First-principles data

PBE run on Y₄Fe₉Ge₂Si₃ (space group R-3m, no. 166) finished: unit-cell edge length a = 5.180 Å, c = 35.00 Å
PBE run on RuCoSi4 (space group P4/mmm), at 4 GPa finished: unit-cell edge length a = 3.724 Å, c = 5.890 Å, ρ = 5.536 g/cc, ⟨dNN⟩ = 2.319 Å, minimum first-shell distance around Si = 2.291 Å, distance from silicon to the furthest atom in its first coordination sphere = 2.669 Å
r2SCAN run on HfTi₂NbSi₄ (space group Pmmm, no. 47), under biaxial strain of +1.2% in the (001) plane finished: unit-cell edge length a = 3.701 Å, b = 4.551 Å, c = 7.484 Å, ρ = 6.316 g/cc, ⟨dNN⟩ = 2.621 Å, minimum first-shell distance around Nb = 2.607 Å
PBEsol run on sodium ferrite (space group C2/m, no. 12) finished: unit-cell edge length a = 5.328 Å, c = 5.588 Å, ρ = 4.426 g/cc, angle between the a and c axes of the conventional cell = 108.9 °, minimum first-shell distance around Na = 2.353 Å, distance from sodium to the furthest atom in its first coordination sphere = 2.371 Å; vs observed: NaFeO2 (phase not stated): density = 4.05 g/cm³
PBE+D3(BJ) run on SbTaF₈ (space group Cmmm, no. 65) finished: unit-cell edge length a = 5.629 Å, b = 7.268 Å, c = 7.166 Å, ρ = 5.151 g/cc, ⟨dNN⟩ = 1.965 Å
PBE run on HgZn₂Sn₃P₆ (space group P-4m2, no. 115), under biaxial strain of +3% in the (001) plane finished: unit-cell edge length a = 4.208 Å, c = 16.87 Å, ρ = 4.853 g/cc, ⟨dNN⟩ = 2.506 Å, minimum first-shell distance around Sn = 2.583 Å, distance from tin to the furthest atom in its first coordination sphere = 2.588 Å
r²SCAN+rVV10 run on ordered Sn₁.₅Ge₀.₅C (space group P3m1, no. 156), under 2 GPa finished: unit-cell edge length a = 3.559 Å, c = 21.22 Å, ρ = 6.459 g/cc, ⟨dNN⟩ = 2.302 Å, minimum first-shell distance around C = 2.170 Å, distance from carbon to the furthest atom in its first coordination sphere = 2.186 Å
PBE run on HfTi₂Mo₃N₆ (space group P3m1, no. 156) finished: unit-cell edge length a = 3.048 Å, c = 15.26 Å, ρ = 8.739 g/cc, ⟨dNN⟩ = 2.149 Å
PBEsol run on Ta₂CS (space group R-3m, no. 166), under biaxial strain of -2.4% in the (10-10) plane finished: unit-cell edge length a = 3.264 Å, c = 17.43 Å, ρ = 12.88 g/cc, ⟨dNN⟩ = 2.258 Å, minimum first-shell distance around C = 2.145 Å, distance from carbon to the furthest atom in its first coordination sphere = 2.179 Å
PBE run on Zn₃SSeTe (space group P3m1, no. 156), under biaxial strain of -1.5% in the (0001) plane finished: unit-cell edge length a = 4.036 Å, c = 10.13 Å, ρ = 5.054 g/cc, ⟨dNN⟩ = 2.442 Å, minimum first-shell distance around Zn = 2.342 Å, distance from zinc to the furthest atom in its first coordination sphere = 2.656 Å
PBEsol run on CuIn4AuSn4 (space group C2), +0.75% biaxial strain in the (001) plane finished: unit-cell edge length a = 6.510 Å, b = 11.74 Å, c = 6.235 Å, ρ = 8.323 g/cc, ⟨dNN⟩ = 2.756 Å, minimum first-shell distance around Au = 2.812 Å
PBE run on Ta3Nb5N8 (space group Imm2) finished: unit-cell edge length a = 2.979 Å, b = 22.36 Å, c = 5.157 Å, ρ = 10.82 g/cc, ⟨dNN⟩ = 2.206 Å, minimum first-shell distance around Nb = 2.215 Å
PBEsol run on Li2SrNb2O7 (space group Cmcm), -1% uniaxial strain along [010] finished: unit-cell edge length a = 18.02 Å, b = 5.529 Å, c = 5.591 Å, ρ = 4.761 g/cc, ⟨dNN⟩ = 1.998 Å, minimum first-shell distance around Nb = 1.861 Å; vs observed: Li2SrNb2O7 (Cmcm): a = 18.007, b = 5.598, c = 5.592 Å (diffraction, on the paper's own axes)
PBEsol run on InGa2N3 (space group Cmc21) finished: unit-cell edge length a = 3.280 Å, b = 17.18 Å, c = 5.364 Å, ρ = 6.510 g/cc, ⟨dNN⟩ = 1.975 Å, minimum first-shell distance around Ga = 1.931 Å
PBEsol run on Ga₅Al₂SbAs₆ (space group R3m, no. 160), under 8 GPa finished: unit-cell edge length a = 3.925 Å, c = 67.49 Å, ρ = 5.388 g/cc, ⟨dNN⟩ = 2.390 Å, minimum first-shell distance around As = 2.377 Å, distance from arsenic to the furthest atom in its first coordination sphere = 2.394 Å
PBE run on ordered MnSe₀.₅Te₀.₅ (space group P-6m2, no. 187), under biaxial strain of -0.8% in the (0001) plane finished: unit-cell edge length a = 3.889 Å, c = 6.378 Å, ρ = 6.290 g/cc, ⟨dNN⟩ = 2.722 Å, minimum first-shell distance around Mn = 2.689 Å, distance from manganese to the furthest atom in its first coordination sphere = 2.958 Å
PBE run on FeCo₂NiB₄ (space group Pm, no. 6), under biaxial strain of -1.5% in the (100) plane finished: unit-cell edge length a = 3.986 Å, b = 2.989 Å, c = 5.170 Å, ρ = 7.430 g/cc, ⟨dNN⟩ = 1.951 Å, minimum first-shell distance around Ni = 2.116 Å
PBE run on ordered LiTa₀.₅Nb₀.₅O₃ (space group Pmm2, no. 25) finished: unit-cell edge length a = 3.941 Å, b = 7.883 Å, c = 4.102 Å, ρ = 4.999 g/cc, ⟨dNN⟩ = 1.939 Å, minimum first-shell distance around Nb = 1.790 Å
PBE+D3(BJ) run on ZrWS₄ (space group P-6m2, no. 187), under biaxial strain of -2% in the (0001) plane finished: unit-cell edge length a = 3.261 Å, c = 12.13 Å, ρ = 5.993 g/cc, ⟨dNN⟩ = 2.468 Å, minimum first-shell distance around S = 2.430 Å, distance from sulfur to the furthest atom in its first coordination sphere = 2.505 Å
PBE run on ZnIn₄SiN₆ (space group Cm, no. 8) finished: unit-cell edge length a = 5.913 Å, b = 10.30 Å, c = 5.531 Å, ρ = 6.281 g/cc, ⟨dNN⟩ = 1.960 Å, angle between the a and c axes of the conventional cell = 90.05 °
PBE run on In4GaSb5 (space group Cm), -1.2% biaxial strain in the (001) plane finished: unit-cell edge length a = 15.17 Å, b = 4.591 Å, c = 11.36 Å, ρ = 5.450 g/cc, ⟨dNN⟩ = 2.788 Å, minimum first-shell distance around In = 2.842 Å
PBE run on K₂Fe₂Co (space group Cmce, no. 64) finished: unit-cell edge length a = 4.899 Å, b = 12.85 Å, c = 7.778 Å
PBE+D3(BJ) run on ordered In₀.₅Ga₀.₅S₀.₅Se₀.₅ (space group R3m, no. 160) finished: unit-cell edge length a = 3.820 Å, c = 23.99 Å, ρ = 4.857 g/cc, ⟨dNN⟩ = 2.507 Å, minimum first-shell distance around S = 2.523 Å, distance from sulfur to the furthest atom in its first coordination sphere = 2.523 Å
PBE run on CdMnO₂ (space group R-3m, no. 166), under 5 GPa finished: unit-cell edge length a = 3.229 Å, c = 15.89 Å, ρ = 6.924 g/cc, ⟨dNN⟩ = 2.249 Å, minimum first-shell distance around O = 2.209 Å, distance from oxygen to the furthest atom in its first coordination sphere = 2.369 Å